Simulation summary

With r²SCAN, we obtain for LaBiNi2O6 (space group R3) a largest atomic moment of 1.38 μB, a magnetisation of 0.00 T and a lead of parallel spins over the best other order of -8 meV per magnetic atom. With PBEsol+U+V (U and V by linear response), we obtain for Cs2MnO3 (space group C2) (element: Mn) a largest moment of an atom by PBEsol+U+V of 2.38 μB. Calculations on KZn3InO5 (space group R3m) with r²SCAN yield a density of 5.55 g/cm³, an energy above competing phases of 13 meV/atom and a cohesive energy of 3.88 eV/atom. Calculations on Cs2TiBi2 (space group Ibam) with GGA-PBE yield a formation energy of -0.33 eV/atom. With r²SCAN, we obtain for Sc2Mn3Rh (space group P6_3/mmc) a computed band gap of 0.00 eV. With GGA-PBE, we obtain for TlF (space group I213) a net magnetic moment of 0.00 μB/atom. Calculations on TaVCoB5 (space group Cmcm) with r²SCAN yield a formation energy of -0.62 eV/atom. Calculations on PrMn2SiC (space group Cmcm) with GGA-PBE (remark: 4f moments left out) yield a largest atomic moment of 1.32 μB, a magnetisation of 0.46 T, a size of the spin polarisation at Fermi level of 5 % and a lead of parallel spins over the best other order of 15 meV per magnetic atom. Calculations on AgFeF4 (space group R-3) with r²SCAN yield a net magnetic moment of 0.00 μB/atom. With HSE, we obtain for Ba2GdUO6 (space group Fm-3m) a computed least direct gap of 3.91 eV. With GGA-PBE, we obtain for ScZr2Ni4Al2Si2 (space group Immm) a shear modulus of 71 GPa and a Young's modulus of 182 GPa. With r²SCAN, we obtain for Ba2GaSbO6 (space group Fm-3m) a net magnetic moment of 0.00 μB/atom. With r2SCAN+U, we obtain for KLiMn2O5 (space group P1) (remark: the magnetic order is undecided) a largest atomic moment of 2.61 μB, a magnetisation of 0.63 T and a lead of parallel spins over the best other order of 0.0 meV per magnetic atom. With r2SCAN+U+rVV10, we obtain for RbMnWBr6 (space group P-6m2) a net magnetic moment of 0.00 μB/atom. With r²SCAN, we obtain for RbKCaBr4 (space group Imma) a volume of 41.1 Å³/atom. When BiTeBr (P3m1) is measured, the density is 6.65 g/cm³ (experimental density). With r2SCAN+D4, we obtain for BiTeBr (space group P2_1/m) a density of 6.40 g/cm³ and an energy above competing phases of 22 meV/atom. Calculations on KSb (space group P2_1/c) with r2SCAN+rVV10 yield a bulk modulus of 18 GPa. With r²SCAN, we obtain for HgF (space group I4/mmm) a shear modulus of 16 GPa and a Young's modulus of 43 GPa. Calculations on Bi2NbO5Cl (space group Cm) with HSE06+D3 yield a computed band gap of 3.18 eV. Measurements on Sr2VO4 (I4/mmm) find a volume of 13.22 Å³/atom (diffraction). Calculations on Sr2VO4 (space group P2_1/c) with r2SCAN+U yield a volume of 15.2 Å³/atom. With GGA-PBE, we obtain for Hf3InB (space group Pm-3m) a formation energy of -0.37 eV/atom. With GGA-PBE, we obtain for MnZn2As2 (space group P-3m1) a formation energy of -0.03 eV/atom. With derived from G0W0 from HSE06, we obtain for Sr3AsCl3 (space group Pm-3m) a widening of HSE06's gap by G0W0 of 1.26 eV. With r²SCAN, we obtain for Na3BO3 (space group P2_1/c) a density of 2.54 g/cm³, an energy above competing phases of -73 meV/atom and a cohesive energy of 4.70 eV/atom.